DFT results

## Pb3Bi2Te6 in R-3m
GFN1-xTB (tight binding) results
volume: 30.3 Å³ per atom

## Co2HfGe2 in I4/mmm
PET-OMat-S (machine-learned potential) results
volume: 14.5 Å³ per atom

## InFeB2O6 in R-3, -2% uniaxial strain along [11-20]
PBEsol results
remark: not the ground state
volume: 9.7 Å³ per atom

## defect chalcopyrite cadmium indium telluride, at 2 GPa
PET-MAD-S 1.6 (machine-learned potential) results
volume: 33.8 Å³ per atom
expt.: CdIn2Te4 (I-4) at ambient pressure: volume 34.10 Å³/atom (diffraction)

## Ga3PAsSb in Cm
LDA results
volume: 23.2 Å³ per atom

## titanium orthosilicate (TiSiO4) in I-4
rigid-ion Morse (force field) results
volume: 20.0 Å³ per atom

## V3W2 in R-3m
LDA results
volume: 13.6 Å³ per atom

## TaRh in P4/mmm
AM05 results
volume: 15.4 Å³ per atom

## SnZrBr6 in R-3
HSEsol results
volume: 31.6 Å³ per atom

## CaAl2Si2 in P63/mmc
LDA results
volume: 20.1 Å³ per atom
expt.: CaAl2Si2 (P-3m1): volume 21.11 Å³/atom (diffraction)

## Mn2Fe2Ni in I4mm, +0.5% uniaxial strain along [001]
r2SCAN results
volume: 13.0 Å³ per atom

## ordered Mg0.25Cd0.75Se in P-43m
LDA results
volume: 26.6 Å³ per atom

## Cu2GeTe3 in Imm2
PET-MAD-S 1.6 (machine-learned potential) results
volume: 26.9 Å³ per atom

## MgHgZn2Te2Se2 in C2
PBEsol results
volume: 27.6 Å³ per atom

## HfRuI2Br4 in C2/m
HSE06+D3 results
volume: 33.2 Å³ per atom

## SrRhGe3 in I4mm, at 2.5 GPa
PBEsol results
volume: 19.2 Å³ per atom

## Pb5HgTe6 in C2/m
PBEsol results
volume: 32.4 Å³ per atom

## Na2GeN2 in I4/mmm, -0.75% biaxial strain in the (100) plane
HSEsol results
volume: 15.8 Å³ per atom

## YGaTe3 in Cmc21
r²SCAN+D3(BJ) results
volume: 34.0 Å³ per atom

## Sc4PdAg3 in P4/mmm
MACE-MPA-0 (machine-learned potential) results
volume: 19.9 Å³ per atom

## ZrAgAl in I4mm
LDA results
volume: 17.2 Å³ per atom

## zinc-blende beryllium sulphide
PET-OMAD-S (machine-learned potential) results
volume: 14.2 Å³ per atom

## Sn2Si3C3 in Pm
PBEsol results
volume: 14.9 Å³ per atom

## ordered Cs0.5K0.5GeF3 in Pm
LDA results
volume: 17.9 Å³ per atom